Simulation summary

## Hf2WC3 (C2/m)
DFT-r2SCAN results
modulus of rigidity: 197 GPa
Young's modulus: 481 GPa

## Ba2Nb7O10 (I4/mmm)
DFT-r2SCAN results
modulus of rigidity: 101 GPa
Young's modulus: 257 GPa

## NaLuSc2In2Se6 (#63)
r²SCAN+rVV10 results
modulus of rigidity: 27 GPa
Young's modulus: 67 GPa

## Nb5N6 (Cmmm)
DFT-r2SCAN results
modulus of rigidity: 126 GPa
Young's modulus: 331 GPa

## Cd(OH)Cl (#164)
DFT-r2SCAN results
modulus of rigidity: 11 GPa
Young's modulus: 29 GPa

## SrCaBN2H (#62)
DFT-r2SCAN results
modulus of rigidity: 26 GPa
Young's modulus: 68 GPa

## tetragonal GeS2 (#122)
r²SCAN+rVV10 results
modulus of rigidity: 17 GPa
Young's modulus: 42 GPa
experiment: GeS2 (amorphous): shear modulus 6.06 GPa (glass, listed for glass transition range), Young's modulus 20 GPa

## brucite Mg(OH)2 (P-3m1)
r²SCAN+rVV10 results
modulus of rigidity: 46 GPa
Young's modulus: 109 GPa
experiment: shear modulus 33.4 GPa (Brillouin elastic constants)

## Ba6Mg2MnHfMo2O18 (Immm)
DFT-r2SCAN results
modulus of rigidity: 89 GPa
Young's modulus: 220 GPa

## ZnAlPS (Pca21)
DFT-r2SCAN results
modulus of rigidity: 42 GPa
Young's modulus: 108 GPa

## Ca4LaAsTe4 (#87)
r²SCAN+rVV10 results
modulus of rigidity: 30 GPa
Young's modulus: 73 GPa

## KMn4Se8 (#166)
DFT-r2SCAN results
modulus of rigidity: 20 GPa
Young's modulus: 52 GPa

## Sc6AsS5 (#12)
DFT-r2SCAN results
modulus of rigidity: 60 GPa
Young's modulus: 150 GPa

## Y2Al25N27 (#44)
DFT-r2SCAN results
modulus of rigidity: 105 GPa
Young's modulus: 267 GPa

## Ti3MoN4 (I4/mmm)
DFT-r2SCAN results
modulus of rigidity: 164 GPa
Young's modulus: 418 GPa

## Hf3TeSe (#107)
r²SCAN+rVV10 results
modulus of rigidity: 49 GPa
Young's modulus: 117 GPa

## CaYThSb3 (Imm2)
DFT-r2SCAN results
modulus of rigidity: 35 GPa
Young's modulus: 87 GPa

## AgBS2 (#122)
r²SCAN+rVV10 results
modulus of rigidity: 22 GPa
Young's modulus: 61 GPa

## HgCd6Te7 (#146)
r²SCAN+rVV10 results
modulus of rigidity: 14 GPa
Young's modulus: 37 GPa

## RaBaGaTaO6 (#216)
DFT-r2SCAN results
modulus of rigidity: 86 GPa
Young's modulus: 219 GPa

## La5Ni2Pd2In (#10)
DFT-r2SCAN results
modulus of rigidity: 16 GPa
Young's modulus: 44 GPa

## KSnIBr2 (#62)
DFT-r2SCAN results
modulus of rigidity: 7 GPa
Young's modulus: 18 GPa

## Cs2BeAlTiO4(AsO4) (#7)
DFT-r2SCAN results
modulus of rigidity: 24 GPa
Young's modulus: 61 GPa

## NaTaW3S8 (#194)
DFT-r2SCAN results
modulus of rigidity: 29 GPa
Young's modulus: 72 GPa